At the DFT-HSE06 level, Si2GeO6 in C2 shows an atomic volume of 13.4 Å3/atom.
According to DFT-HSE06, Ba2LaNbO6 in C2/m has an atomic volume of 16.0 Å3/atom. When it is measured, the volume is 16.10 Å³/atom (diffraction).
According to SevenNet-0 (machine-learned potential), Sc4ZrTi3Co8 in Pm-3m has an atomic volume of 14.7 Å3/atom.
At the PET-MAD-S 1.6 (machine-learned potential) level, Sn5Se5S in C2/m shows an atomic volume of 27.1 Å3/atom.
At the PET-OMat-S (machine-learned potential) level, TaNi2Al5 in I4/mmm shows an atomic volume of 14.0 Å3/atom.
At the DFT-PBEsol level, YCuSTe in P21/c shows an atomic volume of 20.7 Å3/atom.
At the PET-OMat-S (machine-learned potential) level, Y4Co3Ga in Pmm2 shows an atomic volume of 21.1 Å3/atom.
At the PET-OMat-S (machine-learned potential) level, MnRu5Ga4 in P4/mmm shows an atomic volume of 13.8 Å3/atom.
At the DFT-PBEsol level, Tl5AgO2S in P4/mmm shows an atomic volume of 27.0 Å3/atom.
At the DFT (LDA) level, Bi2Te3 in Cm shows an atomic volume of 33.7 Å3/atom. Experimentally, Bi2Te3 (R-3m) has a volume of 33.95 Å³/atom (diffraction).
According to PET-MAD-S 1.6 (machine-learned potential), Ba4P2O in Cmce has an atomic volume of 31.8 Å3/atom.
At the DFT-PBEsol level, dicobalt nitride in Pnnm shows an atomic volume of 8.8 Å3/atom. In experiments on it, the volume is 9.52 Å³/atom (diffraction).
At the SOGGA level, Pd6NiSn in P4/mmm shows an atomic volume of 14.5 Å3/atom.
According to DFT-r2SCAN, Zr2W2C3 in R-3m has an atomic volume of 12.7 Å3/atom.
According to r2SCAN+rVV10, LaNiRuGe2 in I-4m2 has an atomic volume of 17.9 Å3/atom.
According to SevenNet-l3i5 (machine-learned potential), Pd5AuAs in P4/mmm has an atomic volume of 16.6 Å3/atom.